zinc-blende SiGe; PBEsol; atomic volume: 21.2 A^3/atom
D019 MgCd3 (space group P63/mmc); PBEsol; atomic volume: 20.5 A^3/atom; vs experiment: volume = 21.22 Å³/atom (diffraction)
trigonal Na$_2$PdC$_2$ (space group P-3m1, #164); r2SCAN; atomic volume: 17.8 A^3/atom
cubic Au$_4$Al$_5$Ga$_3$ (space group P-43m, #215); r2SCAN; atomic volume: 18.2 A^3/atom
rhombohedral Pd$_3$PtAs$_8$ (space group R-3, #148); PET-OMAD-S (machine-learned potential); atomic volume: 17.9 A^3/atom
cubic CdHg$_3$Te$_4$ (space group P-43m, #215); PET-OMAD-S (machine-learned potential); atomic volume: 34.5 A^3/atom
In4AlP2As3 (space group Cm); LDA; atomic volume: 25.3 A^3/atom
Ge6SiC3 (space group Cm); PET-OMat-S (machine-learned potential); atomic volume: 15.7 A^3/atom
monoclinic Ga$_4$TeSe$_3$ (space group Cm, #8); PET-OMat-S+D3(BJ) (machine-learned potential); atomic volume: 25.9 A^3/atom
rhombohedral Al$_3$InAsSb$_3$ (space group R3m, #160); MACE-MPA-0+D3(BJ) (machine-learned potential); atomic volume: 28.5 A^3/atom
NaLi3Ge8N12 (space group Cm); PET-OMat-S (machine-learned potential); atomic volume: 11.7 A^3/atom
NaCl-type NaH; PBE; atomic volume: 14.1 A^3/atom; vs experiment: volume = 14.53 Å³/atom (diffraction)
tetragonal Ba$_4$HfZrSi$_4$O$_{16}$ (space group P4, #75); LDA; atomic volume: 14.6 A^3/atom
tetragonal LiPd$_5$PtCd (space group P4/mmm, #123); r2SCAN; atomic volume: 15.1 A^3/atom
cubic B$_4$PN$_3$ (space group P-43m, #215); PBE; atomic volume: 7.4 A^3/atom
orthorhombic FeSb$_2$ (space group Pnnm, #58); MACE-MPA-0 (machine-learned potential); atomic volume: 20.2 A^3/atom; vs experiment: volume = 20.32 Å³/atom (diffraction)
tetragonal Hf$_2$GeSiO$_8$ (space group I-4, #82); MACE-MPA-0 (machine-learned potential); atomic volume: 10.3 A^3/atom
trigonal Ga$_2$SeS (space group P3m1, #156); MACE-MPA-0+D3(BJ) (machine-learned potential); atomic volume: 23.4 A^3/atom
orthorhombic Ti$_2$SnGeO$_8$ (space group Immm, #71); PBE; atomic volume: 10.9 A^3/atom
monoclinic Ti$_2$BC (space group P2$_1$/m, #11); PET-OMat-S (machine-learned potential); atomic volume: 10.6 A^3/atom
orthorhombic Al$_3$InAs$_2$Sb$_2$ (space group Fmm2, #42); PBEsol; atomic volume: 27.1 A^3/atom
Sb3GaSe4Te2 (space group Cm); r²SCAN+D3(BJ); atomic volume: 28.0 A^3/atom
rhombohedral Na$_2$ClBr (space group R-3m, #166); LDA; atomic volume: 22.3 A^3/atom
zinc-blende InP; r2SCAN; atomic volume: 25.8 A^3/atom; vs experiment: volume = 25.03 Å³/atom (diffraction)
MnP-type NiSi (space group Pnma); PET-OMat-S (machine-learned potential); atomic volume: 12.1 A^3/atom; vs experiment: volume = 12.10 Å³/atom (diffraction)
cubic Zr$_3$Cd (space group Pm-3m, #221); PBEsol; atomic volume: 21.1 A^3/atom
monoclinic In$_2$SeS (space group Cm, #8); PET-MAD-S 1.6+D3(BJ) (machine-learned potential); atomic volume: 25.0 A^3/atom
monoclinic Zn$_2$Sn$_2$AsP$_3$ (space group C2, #5); r2SCAN; atomic volume: 23.2 A^3/atom
rhombohedral SrCaF$_4$ (space group R-3m, #166); SevenNet-0+D3(BJ) (machine-learned potential); atomic volume: 15.1 A^3/atom
α-V2O5 (space group Pmmn); MACE-MPA-0 (machine-learned potential) (remark: doubtful: it relaxed to a cell whose proportions differ from the given one's by over 8%); atomic volume: 14.3 A^3/atom; vs experiment: volume = 12.80 Å³/atom (292 K, diffraction)
Ca2SnO4 (space group Pbam); MACE-MPA-0 (machine-learned potential); atomic volume: 13.5 A^3/atom; vs experiment: volume = 13.02 Å³/atom (diffraction)
cubic CdHg$_3$S$_4$ (space group P-43m, #215); Stillinger-Weber (force field); atomic volume: 25.1 A^3/atom